First-principles data

Ta3Ru2In3 in P-62m / WC / formation energy -0.1 eV per atom
MgCd2SSe2 in Cmc21 / vdW-DF2 / formation energy -1.0 eV per atom
B19 nickel titanium / TM / formation energy -0.4 eV per atom; vs measured: TiNi (B2, Pm-3m): formation enthalpy -67.7 kJ/mol (298.15 K, calorimetry)
Pb3SiGe4 in Amm2 / hybrid DFT (HSE06) (remark: doubtful: it includes the strain energy of another functional's geometry) / formation energy 0.3 eV per atom
Ti3Cu4 in I4/mmm / r²SCAN+rVV10 / formation energy -0.1 eV per atom; vs measured: formation enthalpy -68 kJ/mol (calorimetry)
ZnSnF6 in P312 / PET-MAD-S 1.6 (machine-learned potential) / formation energy -2.7 eV per atom
Y3AuAg2 in P-3m1 / DFT (r2SCAN) / formation energy -0.6 eV per atom
LiCdAs in R-3m / BEEF-vdW / formation energy -0.3 eV per atom
V3MoCu4Al4 in I4mm / r²SCAN+SOC / formation energy -0.2 eV per atom
Ti2MoNbC4 in P4mm / DFT-PBEsol / formation energy -0.6 eV per atom
Al3PSb2 in P3m1 / PET-OMAD-S (machine-learned potential) / formation energy -0.2 eV per atom
NbRhCo2 in P4/mmm / DFT-PBEsol / formation energy -0.3 eV per atom
NbNiCu2 in P4mm / MACE-MPA-0 (machine-learned potential) (remark: doubtful: it relaxed to a cell whose proportions differ from the given one's by over 8%) / formation energy 0.0 eV per atom
Sn3S2Se4 in P-3m1 / HSE06+D3(BJ) / formation energy -0.5 eV per atom
SrMgIn4Pd2 in Immm / PET-OMat-S (machine-learned potential) / formation energy -0.5 eV per atom
Cd6TiO8 in Fm-3m / r²SCAN+D3(BJ) / formation energy -1.7 eV per atom
AgCuIn2Te4 in I-42m / optB88-vdW (remark: doubtful: it includes the strain energy of another functional's geometry) / formation energy -0.2 eV per atom
YTiRuAg in P4mm / vdW-DF2 / formation energy -0.4 eV per atom
InSbGeTe4 in R3m / r²SCAN+rVV10 / formation energy -0.2 eV per atom
BaPd2Al3 in P6/mmm / DFT (r2SCAN) / formation energy -0.6 eV per atom
Cd2Mg3ZnS6 in Cm / hybrid DFT (HSE06) / formation energy -1.2 eV per atom
Hf3S4Te2 in P-3m1 / hybrid DFT (HSE06) (remark: doubtful: it includes the strain energy of another functional's geometry) / formation energy -1.5 eV per atom
TiSiC2 in Pmc21 / vdW-DF3-opt2 / formation energy -0.2 eV per atom
osmium tetraphosphide in C2221 / DFT (LDA) / formation energy -0.4 eV per atom